Calculated properties

When orthophosphoric acid [Cm] is calculated with HSE06+D3 (remark: doubtful: it relaxed to a cell whose proportions differ from the given one's by over 8%), the atomic volume is 10 Å³ per atom. Measurements on H3PO4 (P212121) find a volume of 8.20 Å³/atom (295 K, diffraction).
We ran r²SCAN+D3(BJ) on C$_{16}$H$_{28}$CuN$_2$O$_2$ [C2/c] (remark: doubtful: the cell isn't fully relaxed) and found that its atomic volume is 9 Å³ per atom. As measured, it has a volume of 9.14 Å³/atom (173 K, diffraction).
We ran CHGNet 0.3.0 (machine-learned potential) on alpha-tungsten monoboride (+3% uniaxial strain along [100]) and found that its atomic volume is 11 Å³ per atom. In experiments on unstrained WB (I41/amd), the volume is 10.27 Å³/atom (diffraction).
We ran DFT-r2SCAN on RbAsH$_4$ [C2] and found that its atomic volume is 18 Å³ per atom.
When Sc2CuAgTe4 [Ima2, no. 46] is calculated with PET-MAD-S 1.6 (machine-learned potential), the atomic volume is 26 Å³ per atom.
We ran MACE-MPA-0 (machine-learned potential) on CdHg$_3$STe$_3$ [Amm2] (+2% biaxial strain in the (001) plane) and found that its atomic volume is 35 Å³ per atom.
We ran DFT (LDA) on MgZn$_3$S$_2$Se$_2$ [Pmm2] and found that its atomic volume is 21 Å³ per atom.
When Na$_2$Li$_2$CaBi$_2$ [R$\bar{3}$m] is calculated with vdW-DF-C09, the atomic volume is 26 Å³ per atom.
When TiVIr$_6$ [P$\bar{6}$m2] is calculated with DFT (LDA), the atomic volume is 14 Å³ per atom.
We ran DFT-r2SCAN on MgYAu$_2$ [P6$_3$/mmc] and found that its atomic volume is 21 Å³ per atom.
When ScRuZn$_5$ [P4/mmm] (+2.4% biaxial strain in the (001) plane) is calculated with DFT-HSE06, the atomic volume is 17 Å³ per atom.
We ran mBEEF on La$_6$C$_2$BiSb [Fm$\bar{3}$m] and found that its atomic volume is 28 Å³ per atom.
We ran rev-vdW-DF2 on SnGeSe$_2$ [P2$_1$/m] and found that its atomic volume is 25 Å³ per atom.
When Sc$_2$Ir$_3$PdSi$_4$ [P$\bar{4}$m2] is calculated with DFT-r2SCAN, the atomic volume is 16 Å³ per atom.
We ran DFT-PBEsol on Au2InAlSSe3 [P1] and found that its atomic volume is 24 Å³ per atom.
We ran DFT-HSE06 on Mg6GeO8 [Fm-3m] (-1.6% biaxial strain in the (001) plane) and found that its atomic volume is 10 Å³ per atom.